Crystal, Symmetry, System, Functional, Remark, Result, experiment
Ga4AlP4As, Imm2, -, rMS-RPBEl, -, volume 21.3 Å3/atom, -
IrCuZnGa, I-4m2, -, DFT-PBEsol, without LO-TO splitting, highest phonon wavenumber at q = 0 (without LO–TO splitting) 214 cm⁻¹, -
InGaBAs3, Cm, at the lattice parameters of InGaBP3, DFT-PBEsol, doubtful: the gap is so narrow that the bands may be crossed or inverted, calculated electronic band gap 0.03 eV, -
Ca2CuIn, P4/mmm, -, DFT-r2SCAN, -, density of states within about 0.2 eV of the Fermi energy 0.649 states/eV per atom; Drude plasma energy ħω_p averaged over directions 5.486 eV; Drude ħω_p (ab-plane component) 5.913 eV; intraband plasma frequency ω_p (E ∥ c) 4.513 eV; ρ × λ (directional average) 12.21 10⁻¹⁶ Ω m²; ab-plane ρ × λ 11.64 10⁻¹⁶ Ω m², -
MgHgSi2P4, I-4, -, GLLB-SC, doubtful, orientationally averaged effective hole mass (harmonic average) 0.446 m0, -
Ca2ZnAl3, R-3m, -, DFT-PBEsol, -, incompressibility 58 GPa, -
B2 MnPd, Pm-3m, (001)-plane biaxial strain: -1.2%, DFT-PBEsol, not the ground state, volume 14.5 Å3/atom, unstrained MnPd (Pm-3m): volume = 15.63 Å³/atom (diffraction)
CaZrRhAl, F-43m, -, DFT-r2SCAN, -, ρ 5.909 g/cm^3; ⟨d_NN⟩ 2.878 angstrom; a 6.646 angstrom; average nearest-neighbor distance at the 8-coordinate Ca site 2.878 angstrom, -
Pt, I4/mmm, -, DFT-HSE06, -, density of states within about 0.2 eV of the Fermi energy 0.905 states/eV per atom; mean carrier speed at the Fermi energy 7.924 10⁵ m/s, -
Pd3InSnBi, R3, -, DFT-r2SCAN, -, formation energy per atom -0.31 eV per atom, -
Rb2K2SeS, Pmn21, -, DFT (LDA), -, calculated minimum direct band gap 1.867 eV, -
CaMg2NBi, P4/mmm, -, DFT (LDA), -, calculated electronic band gap 0.00 eV, -
L12 TaRh3, -, "ε_[001] = +1.2%, uniaxial", DFT (LDA), -, wavenumber of the lowest-lying optical phonon at the Brillouin zone centre (negative if imaginary) 127.6 cm⁻¹, -
Na2CdHfSe2Te2, Fmm2, -, DFT-r2SCAN, -, wavenumber of the lowest-lying optical phonon at the Brillouin zone centre (negative if imaginary) 36.07 cm⁻¹, -
KCuS, P63/mmc, -, DFT-PBEsol, -, orientationally averaged effective hole mass (harmonic average) 0.242 m0, -
Al3P2As, Imm2, -, GFN1-xTB (tight binding), -, Θ_D (elastic) 423.6 K, -
SbGaAlAs3, C2221, -, DFT-HSE06, -, calculated electronic band gap 0.00 eV, -
Ba2CaSi6, R-3, -, DFT-HSE06, doubtful: it includes the strain energy of another functional's geometry, ΔH_mix relative to BaSi2 (P-3m1) and CaSi2 (P-3m1) 9.003 meV/atom, -
Na2GeBr4, Cmmm, at the lattice parameters of Na2SnBr4, MS2, -, calculated minimum direct band gap 3.221 eV, -
Zn3SSeTe, Imm2, -, DFT-HSE06, -, calculated electronic band gap 2.14 eV, -
TaHfRu6, P4/mmm, -, HISS+SOC, -, volume 14.5 Å3/atom, -
Ti2NiPtGe2, P-4m2, -, PET-OMAD-S (machine-learned potential), -, v_t (polycrystal) 2.934 km s⁻¹; Θ_D (elastic) 387.0 K, -
HfZr2SeS5, Cm, -, rVV10, -, frequency of the highest optical mode at Γ in the computed cell 306.2 cm⁻¹; ΔH_mix relative to HfZr2Se6 (P-31m) and HfZr2S6 (P-31m) 1.335 meV/atom, -
SrGeO3, Pm-3m, external pressure of 10 GPa, TPSSh, -, volume 10.5 Å3/atom, "SrGeO3 (C2/c) at ambient pressure: volume = 15.91 Å³/atom (293 K, diffraction)"